At the r2SCAN level, Zr2FeGe2 (C2/m) shows an atomic volume of 17 Å³ per atom.

At the r2SCAN level, AgIn5Se8 (P-42m) shows an atomic volume of 29 Å³ per atom. Experimentally, it has a volume of 27.86 Å³/atom (diffraction).

At the r2SCAN level, K2PtAg3 (R-3m) shows an atomic volume of 22 Å³ per atom.

At the r²SCAN+rVV10 level, TlHfTe2 (R-3m) shows an atomic volume of 31 Å³ per atom.

At the r2SCAN level, SrPtO3 (Pm-3m) shows an atomic volume of 13 Å³ per atom.

According to r2SCAN, Ta2CN (P4/mmm) has an atomic volume of 11 Å³ per atom.

According to r2SCAN, Sr4NiZn3 (Pm) has an atomic volume of 30 Å³ per atom.

At the r2SCAN level, ZrNb4C4 (I4/m) shows an atomic volume of 13 Å³ per atom.

At the r²SCAN+rVV10 level, ordered CdTe0.25Se0.5S0.25 (I-42m) shows an atomic volume of 29 Å³ per atom.

At the r2SCAN level, Y2ReC2 (Pnma) shows an atomic volume of 17 Å³ per atom.

According to r2SCAN, BaAu2Bi2 (P21/m) has an atomic volume of 29 Å³ per atom.

At the r2SCAN level, Ta3V2B6 (Cmmm) shows an atomic volume of 10 Å³ per atom.